Simulation summary

PET-OMat-S (machine-learned potential) gives Co3Al2Ge (Cmmm) an enthalpy of formation of -0.4 eV per atom.

optB88-vdW predicts that ScInGa2N4 (scandium indium gallium nitride) (I-4, no. 82) has a mean atomic volume of 14 Å3/atom.

DD-RSH-CAM predicts that Li2BaTiO4 (lithium barium titanium oxide) (I-42m, no. 121) has a calculated minimum vertical band gap of 7.876 eV.

HSE06 gives Ba4N2BrI (R-3m) a calculated minimum vertical band gap of 1.963 eV and an orientationally averaged effective hole mass (harmonic average) of 1.578 m₀.

LDA predicts that CaMnAgGe2 (calcium manganese silver germanide) (F222, no. 22) has a magnetic moment per atom of 0.8 μB/atom.

r2SCAN predicts that MoPt2 (Immm) (-0.8% biaxial strain in the (100) plane) has an a-axis length of 2.778 angstrom, a cell parameter along the b axis of 3.924 angstrom, a lattice parameter c of 8.239 angstrom, a theoretical density of 17.98 g/cc, a mean nearest-neighbour distance of 2.717 angstrom and a smallest first-neighbour distance of molybdenum of 2.756 angstrom. In the lab, MoPt2 (Immm) shows a = 2.765, b = 3.938, c = 8.296 Å (diffraction, on the paper's own axes).

PBEsol predicts that Sn8Si7C (R3m, no. 160) has a B0 of 62 GPa.

r2SCAN gives MgWS4 (P2/c) (-1.5% biaxial strain in the (100) plane) an E(ε) − E(0) of 3.501 meV/atom and an average in-plane stress (tensile positive) of -1.833 GPa.

PET-OMat-S+D3(BJ) (machine-learned potential) predicts that HfSn3SSe7 (P3m1, no. 156) has a mean atomic volume of 25 Å3/atom.

MS-PBEl predicts that intermetallic TaMo (Cmme, no. 67) has an enthalpy of formation of -0.1 eV per atom.

B3PW91 gives AgAlSe2 (silver aluminum selenide) (P4_2/m, no. 84) a calculated minimum vertical band gap of 4.097 eV. As measured, AgAlSe2 (chalcopyrite, I-42d) has a band gap of 2.55 eV.

LDA gives VTe2 (vanadium telluride) (P6_3mc, no. 186) (remark: doubtful: it includes the strain energy of another functional's geometry) an enthalpy of formation of -0.2 eV per atom.